{"formula": "S1 Se1 W1", "sg": "P3m1", "expt.": "S1 Se1 W1 (alloy, P63/mmc): optical gap 1.77 eV (1 layer, micro-photoluminescence peak)", "xc": "vdW-DF-cx", "computed smallest direct gap [eV]": 1.325}
{"formula": "NbMo5", "sg": "Cmmm", "case": "(010) surface, 6.7 Å film", "xc": "GGA-PBEsol", "average nearest-neighbor distance [Å]": 2.670, "slab thickness between the outermost nuclei [Å]": 4.640, "shortest interatomic distance d_min [Å]": 2.632}
{"formula": "cubic indium nitride", "case": "(1 1 0) surface, 10.7 Å film", "xc": "PBE+D3(BJ)", "remark": "doubtful: it includes the strain energy of another functional's geometry", "surface formation energy [J/m²]": 1.6}
{"formula": "As1 Cu1 Si1 Zr1", "sg": "P4/nmm", "xc": "LDA", "formation energy from the elements [eV/atom]": -0.7}
{"formula": "ordered Si1.5Ge1.5N4", "sg": "C2", "xc": "GGA-PBE", "computed band gap [eV]": 3.0}
{"formula": "Hf4PtCd", "sg": "C2/m", "xc": "PET-OMat-S (machine-learned potential)", "remark": "without LO-TO splitting", "highest Γ-point phonon frequency [cm-1]": 167}
{"formula": "SnGeO4", "sg": "I-4m2", "case": "In substituting for Sn, 1 in 5", "xc": "r²SCAN", "lattice constant a [Å]": 3.863, "unit-cell parameter c [Å]": 9.777, "average distance from the dopant site to its 6 nearest neighbors [Å]": 2.125, "volume change per atom [%]": 0.892}
{"formula": "As1 Ca2 Cl1", "sg": "P3m1", "case": "Ag-on-Ca substitution (AgCa) (6-fold site), under +1.5% of biaxial strain in the (0001) plane (on the ordered crystal's own axes), 1 in 18", "xc": "GGA-PBE", "remark": "doubtful", "total magnetic moment per cell [μB]": 0.988}
{"formula": "rock-salt silver chloride", "case": "(1 1 0) surface, 9.6 Å film", "xc": "GGA-PBE", "remark": "doubtful: it includes the strain energy of another functional's geometry", "surface formation energy [J/m²]": 0.2}
{"formula": "ordered Zr0.5Ti0.5Se1.5Te0.5", "sg": "Pm", "case": "2D form, 3 layers", "xc": "LDA", "remark": "doubtful", "workfunction [eV]": 5.3}
{"formula": "ordered SnS0.2Se1.8", "sg": "P3m1", "case": "Cl-on-Se substitution (ClSe) (site 8 of 9), 1 in 27", "xc": "PBE+D3(BJ)", "substitution energy [eV]": -0.7}
{"formula": "Ni8As6BiSb", "sg": "Fmm2", "xc": "revPBE", "DOS near E_F (about ±0.4 eV) [states/eV per atom]": 0.607}